Computed values

orthorhombic SrO2 (Immm, no. 71), -1% [100] uniaxial strain / MACE-MPA-0+D3(BJ) (machine-learned potential) / strain-induced change in total energy: 0.452 meV atom⁻¹ / uniaxial tensile stress (negative in compression): -0.951 GPa
tetragonal Zr2CuAs4 (P-4m2, no. 115) / LAK (remark: doubtful: it includes the strain energy of another functional's geometry) / formation energy per atom: -0.68 eV atom⁻¹
tetragonal ordered CsCd0.5Mg0.5IBr2 (I4/mmm, no. 139) / HSE06 / calculated energy gap: 2.17 eV
rhombohedral AgCu5 (R32, no. 155), lattice fixed to that of RhCu5 / r2SCAN / ⟨dNN⟩: 2.530 angstrom / ⟨d⟩ from the Ag site to its 12 NNs: 2.573 angstrom
Na2MgHgF6 (R3), +1% uniaxial strain along [1-100], other dimensions held / PBEsol (remark: without LO-TO splitting) / highest-frequency Γ mode without LO–TO splitting: 442 cm⁻¹
tetragonal ZnCo3Al2 (P4/mmm, no. 123), lattice fixed to that of MgCo3Al2 / SCAN / density of states N(E) averaged over approximately EF ± 0.2 eV: 0.318 states/eV per atom
SnTe3 (P4/mmm) / r2SCAN / average volume per atom: 32.3 Å³/atom
tetragonal ordered In0.25Ga0.5Al0.25Sb (P-42m, no. 111), -1% biaxial strain parallel to (001) / optB88-vdW (remark: without LO-TO splitting) / highest-frequency Γ mode without LO–TO splitting: 293 cm⁻¹
rhombohedral BaMgCu2 (R-3m, no. 166) / BEEF-vdW / density of states N(E) averaged over approximately EF ± 0.2 eV: 0.567 states/eV per atom / average Fermi velocity: 5.334 10⁵ m/s
monoclinic Li3AlGa2O6 (C2/m, no. 12) / HSE06 / calculated energy gap: 6.50 eV
trigonal CaInFeF6 (P312, no. 149) / HSE06 / formation energy per atom: -2.90 eV atom⁻¹
hexagonal TiNiGe (P-6m2, no. 187), lattice fixed to that of TiIrGe / PBEsol / minimum optical phonon frequency ω_min at the Γ point (imaginary modes negative): 119.8 cm⁻¹
rhombohedral MgTe (R-3m, no. 166) / r2SCAN+rVV10 / calculated direct band gap: 2.719 eV; vs experimental value: MgTe (F-43m): band gap 3.6 eV
orthorhombic ordered Sc0.25In0.5Al0.25N (Cmmm, no. 65) / WC / calculated direct band gap: 1.044 eV
hexagonal MoCo5 (P-62m, no. 189) / optB88-vdW / magnetic moment: 0.63 Bohr magnetons per atom
LiTlI2 (Cmcm) / PBEsol / orientationally averaged effective hole mass (harmonic average): 0.475 m_0
cubic ordered CsMg0.5Cd0.5Br3 (Fm-3m, no. 225) / r2SCAN / formation energy per atom: -1.78 eV atom⁻¹
ScTaN2O (Ima2) / PBEsol / polycrystalline shear wave velocity: 3.778 km/s / elastic Debye temperature θD: 556.7 K
tetragonal ordered CdS0.25Se0.25Te0.5 (I-42m, no. 121) / PBEsol (remark: without LO-TO splitting) / highest-frequency Γ mode without LO–TO splitting: 249 cm⁻¹
cubic TiTaMo2 (F-43m, no. 216) / r2SCAN / formation energy per atom: -0.05 eV atom⁻¹
Zn2Hg2SeTe3 (P3m1), -2.4% biaxial strain in the (10-10) plane / HISS / calculated energy gap: 0.64 eV
monoclinic Sr4GeTeI2 (P2/m, no. 10), -1.5% [100] uniaxial strain / r2SCAN / average volume per atom: 38.6 Å³/atom
tetragonal ZrNi2P2 (I4/mmm, no. 139) / WC / calculated energy gap: 0.00 eV
tetragonal Au6Pd (P4/mmm, no. 123) / SOGGA / average volume per atom: 17.7 Å³/atom
hexagonal ScHf5 (P-62m, no. 189) / PET-MAD-S 1.6 (machine-learned potential) / formation energy per atom: -0.01 eV atom⁻¹
tetragonal EuRhSi (P4/nmm, no. 129) / SevenNet-0 (machine-learned potential) / B0: 71 GPa
orthorhombic KGaO2 (Pna21, no. 33) / r2SCAN+rVV10 / formation energy per atom: -2.08 eV atom⁻¹
rhombohedral ordered Mo0.25W0.75Se3 (R-3, no. 148) / r2SCAN / formation energy per atom: -0.23 eV atom⁻¹
tetragonal CuSiP2 (P-4m2, no. 115) / LDA / elastic Debye temperature θD: 436.5 K
TaNbAu3 (Cmcm) / r2SCAN / average nearest-neighbor distance around Ta (CN = 12): 2.895 angstrom
tetragonal FeCd2Ag (P4/mmm, no. 123) / HSE12s / calculated energy gap: 0.00 eV
tetragonal HfMo3N4 (I4/mmm, no. 139) / PBEsol / minimum optical phonon frequency ω_min at the Γ point (imaginary modes negative): -304.7 cm⁻¹